Calculated properties

According to r²SCAN+rVV10, hexagonal Bi$_{3}$Sc$_{3}$Si$_{4}$ [P-62m] has a V/N of 22.6 Å³ per atom. At the DFT-r2SCAN level, hexagonal zinc molybdate [P6$_{3}$mc] shows a V/N of 25.5 Å³ per atom. Experimentally, ZnMoO4 (P-1) has a volume of 14.27 Å³/atom (diffraction). At the r²SCAN+U level, monoclinic barium nickel palladium oxide (Ba$_{2}$NiPdO$_{5}$) [C2/m] shows a V/N of 15.3 Å³ per atom. According to DFT-r2SCAN, tetragonal potassium sodium boride (K$_{2}$Na$_{3}$B$_{3}$) [P-4m2] has a V/N of 32.6 Å³ per atom. At the DFT-r2SCAN level, monoclinic zirconium vanadium chromium arsenide (Zr$_{4}$V$_{3}$CrAs$_{4}$) [P2$_{1}$/m] shows a ΔE$_{f}$ of -0.92 eV atom⁻¹. At the r²SCAN+rVV10 level, Sn2(PO4)F [P21/c] shows a density of 4.61 g cm⁻³, an energy above the lowest-energy combination of other phases of 23 meV/atom and an energy of cohesion of 4.93 eV atom⁻¹. At the DFT-r2SCAN level, monoclinic barium gallium selenide (Ba$_{2}$GaSe$_{3}$) [P2$_{1}$/c] shows a magnetization M of 0.00 Bohr magnetons per atom. According to r²SCAN+U, orthorhombic strontium yttrium nickel oxide (SrY$_{2}$NiO$_{5}$) [P2$_{1}$2$_{1}$2$_{1}$] has a density of 5.41 g cm⁻³ and an energy above the lowest-energy combination of other phases of 147 meV/atom. According to DFT-r2SCAN, the (101) surface of Rb2LaF5 [Pnma] has a surface energy σ of 0.29 J m-2. According to DFT-r2SCAN, L12 Fe$_{3}$Pd has a density of 8.73 g cm⁻³, an energy above the lowest-energy combination of other phases of 89 meV/atom, an energy of cohesion of 4.50 eV atom⁻¹ and a DOS at E$_{F}$ of 0.95 per eV per atom. According to DFT-HSE06, trigonal FeGaNiO$_{5}$Zn [P3m1] has a largest local moment of 3.72 Bohr magnetons, a μ$_{0M}$ of 0.00 T and a ferromagnetic stabilization energy relative to the lowest competing magnetic order of -139 meV per magnetic atom. According to DFT-r2SCAN, trigonal Ba-Cr-Fe compound BaCr$_{5}$Fe$_{3}$ [P-3m1] has a ΔE$_{f}$ of 0.18 eV atom⁻¹. At the r²SCAN+rVV10 level, monoclinic thallium tin sulfide (Tl$_{2}$Sn$_{2}$S$_{3}$) [C2/c] shows a calculated E$_{g}$ of 0.82 eV. According to r²SCAN+U, Cu3Fe2O6 [Im-3m] has a V/N of 12.4 Å³ per atom. At the DFT-r2SCAN level, SrV2O4Se2 [P1] shows a calculated direct band gap of 0.47 eV. At the r²SCAN+rVV10 level, orthorhombic GaSbSe$_{5}$Sn [Pnma] shows a V/N of 27.9 Å³ per atom.